| Crystal | Symmetry | Case | experiment | Functional | Remark | Result |
|---|---|---|---|---|---|---|
| MnZnCu$_{2}$Te$_{4}$ | P$\bar{4}$2m | - | - | DFT-r2SCAN | not the ground state | theoretical density 6.072 g/cm^3; mean nearest-neighbor separation 2.609 Å; length of lattice vector a 5.762 Å; c-axis length 6.243 Å; average distance from the Zn site to its 4 nearest neighbors 2.665 Å |
| W$_{2}$InC | P6$_{3}$/mmc | - | - | DFT-r2SCAN | - | V/N 14.7 Å³/atom |
| Pt$_{2}$Si$_{3}$ | P$\bar{3}$m1 | - | - | PET-OMAD-S (machine-learned potential) | - | E$_{f}$ -0.38 eV per atom |
| Li2CaMgI6 | R3 | - | - | DFT-r2SCAN | - | stiffness matrix element C33 39.43 GPa; stiffness matrix element C44 11.62 GPa; VRH Poisson's ratio 0.284; polycrystalline longitudinal elastic wave velocity v$_{l}$ 2.971 km s⁻¹; transverse acoustic velocity v$_{T}$ in polycrystalline form 1.631 km s⁻¹; Debye characteristic temperature from elastic data 167.1 K |
| SbSe2 | C2/m | +1% biaxial strain in the (001) plane | - | HSE06+D3 | - | V/N 27.7 Å³/atom |
| B8 magnesium telluride | - | uniaxially strained by +1% along [11$\bar{2}$0] | unstrained MgTe (P63mc): volume 32.42 Å³/atom (diffraction) | PET-OMAD-S (machine-learned potential) | - | V/N 25.8 Å³/atom |
| Al$_{4}$N$_{2}$AsSb | Pmm2 | (100) in-plane biaxial strain of -1% | - | optB88-vdW | - | density of states N(E) averaged over approximately E$_{F}$ ± 0.2 eV 0.231 states/eV per atom |
| palladium antimonide (PdSb) | Cmcm | - | - | DFT-PBEsol | - | reflectance at 589 nm 72.14 %; refractive index at 589 nm 1.664; k at 589 nm 4.098; refractive index at 193 nm 1.263; k at 193 nm 2.085 |